First-principles data

formula & space group & observed & functional & calculated energy band gap [eV] \\
\hline
Ba$_{4}$Sr$_{8}$Ca$_{4}$LaAsS$_{16}$ & I4/m & - & DFT-HSE06 & 1.6 \\
B$_{6}$AsP$_{5}$ & C222 & - & an optimally tuned hybrid with spin-orbit coupling & 2.0 \\
Gd$_{8}$Si$_{8}$O$_{27}$ & P1 & - & DFT-HSE06 & 5.5 \\
Mn13Ge2I24 & P-3 & - & r²SCAN+U+rVV10 & 1.4 \\
HgGa$_{2}$SnP$_{4}$ & I$\bar{4}$ & - & DD-r²SCANH with spin-orbit coupling & 1.3 \\
Mg4InV3P16O48 & P-1 & - & r²SCAN+U & 0.7 \\
ordered Hg$_{0.4}$Cd$_{0.6}$Se$_{0.2}$S$_{0.8}$ & I$\bar{4}$m2 & - & an optimally tuned hybrid with spin-orbit coupling & 1.4 \\
Ca3Nb4O14 & R-3m & - & DFT-HSE06 & 2.0 \\
Cr$_{2}$VMo$_{2}$O$_{12}$ & Pbcn & - & DFT-HSE06 & 0.0 \\
orthorhombic ZnSiN2 & Pna21 & - & DD-RSH-CAM with spin-orbit coupling & 5.6 \\
hexagonal BaAl2O4 & P63 & optical gap = 6.5 eV (roughly, at 10 K, by ultraviolet excitation spectroscopy, on a powder) & DFT-HSE06 & 5.8 \\
LiLa2FeO6 & R-3 & - & HSE06+D3 & 2.8 \\
Bi2O(SeO3)(SeO4) & P21/c & - & HSE06+D3 & 4.2 \\
BiSbF$_{7}$ & P1 & - & DFT-HSE06 & 5.6 \\
AlGeH$_{3}$CO$_{3}$ & R$\bar{3}$ & - & r²SCAN+D4 & 5.0 \\
Ac$_{2}$S$_{3}$ (actinium sulfide) & Pnma & - & DFT-HSE06 & 2.1 \\